Simulation summary

ordered In0.5Ga0.5N (R3m, no. 160) by DFT-PBEsol → V/N 13.4 Å3/atom
ordered Zn0.25Cd0.75S (P-43m, no. 215) by TPSS → V/N 24.5 Å3/atom
Cu3AlNi2O6 (C2/m, no. 12) by DFT-HSE06 → V/N 10.2 Å3/atom
CdBiP (C2, no. 5) by PET-MAD-S 1.6 (machine-learned potential) → V/N 28.3 Å3/atom
TiRu2Ge (Fm-3m) by DFT-PBEsol → V/N 13.6 Å3/atom
Y2PtTe (R-3m, no. 166) by SevenNet-0 (machine-learned potential) → V/N 28.3 Å3/atom
CsZn4BiAs2 (P4/mmm), at 0.5 GPa by DFT-r2SCAN → V/N 25.0 Å3/atom
InGaAlPAs2 (Cm, no. 8) by DFT-PBEsol → V/N 23.5 Å3/atom
MoSnS4 (I-4, no. 82) by DFT-PBEsol (remark: doubtful: two programs disagree under PBEsol) → V/N 27.2 Å3/atom
dolomite-type SrMgC2O6 by DFT-PBEsol → V/N 11.4 Å3/atom
Sc3Te2Se (P-3m1), -1.5% uniaxial strain along [0001] by DFT-r2SCAN → V/N 23.6 Å3/atom
CaMgSe2 (Cmcm, no. 63) by SevenNet-0+D3(BJ) (machine-learned potential) → V/N 24.7 Å3/atom
Cr3Ru (Immm, no. 71) by DFT-PBEsol → V/N 11.8 Å3/atom
ZrS2 (P2_1/c, no. 14) by DFT-PBEsol → V/N 19.9 Å3/atom
CaCuGe (P4/nmm, no. 129) by PET-OMat-S (machine-learned potential) → V/N 20.3 Å3/atom [experiment: CaCuGe (Pna21): volume = 19.46 Å³/atom (diffraction)]
luzonite Cu3AsS4, +2% uniaxial deformation along [100] by DFT-PBEsol → V/N 17.9 Å3/atom [experiment: unstrained Cu3AsS4 (Pmn21): volume = 18.46 Å³/atom (diffraction)]
InVO4 (I4_1/a, no. 88) by DFT (LDA) → V/N 10.7 Å3/atom [experiment: InVO4 (Cmcm): volume = 13.53 Å³/atom (diffraction)]
Zr2Si (I4/mcm) by BLYP → V/N 20.3 Å3/atom [experiment: volume = 19.29 Å³/atom (diffraction)]
Ti3Co2Ir3 (P-62m, no. 189) by PET-OMat-S (machine-learned potential) → V/N 14.0 Å3/atom
In3AlSb2As2 (R3m, no. 160) by DFT-PBEsol → V/N 29.9 Å3/atom
3C-SiC (F-43m, no. 216), biaxially strained by +0.5% in the (111) plane by DFT-r2SCAN → V/N 10.4 Å3/atom [experiment: unstrained SiC (F-43m): volume = 10.35 Å³/atom (diffraction)]
BaTiN2 (I-42d) by DFT-r2SCAN → V/N 17.0 Å3/atom
Nb6WPt (I4/mmm, no. 139) by DFT-r2SCAN → V/N 17.3 Å3/atom
MgCu2SiSSe3 (Cm) by DFT-r2SCAN → V/N 21.0 Å3/atom
MgZrCuAg (F-43m, no. 216) by TM → V/N 17.3 Å3/atom
ScInBiO2 (I4mm, no. 107), biaxially strained by +2.4% in the (001) plane by DFT-r2SCAN → V/N 18.9 Å3/atom
Pt2Cu3 (R-3m), -1.2% biaxial strain in the (0001) plane by DFT-PBEsol → V/N 12.9 Å3/atom
Hf2VAu (P4/mmm, no. 123) by DFT-HSE06 → V/N 18.6 Å3/atom
InGaP2 (P3m1), at 0.5 GPa by DFT (LDA) → V/N 22.2 Å3/atom
In2Al2PAs3 (P3m1, no. 156), biaxially strained by -2.4% in the (10-10) plane by PET-MAD-S 1.6 (machine-learned potential) → V/N 24.2 Å3/atom
RbVBr3 (P6_3/mmc, no. 194) by DFT-PBEsol (remark: not the ground state) → V/N 29.4 Å3/atom [experiment: volume = 29.85 Å³/atom (diffraction)]
CdPSeS2 (C2/m, no. 12) by r2SCAN+D3(BJ) → V/N 23.3 Å3/atom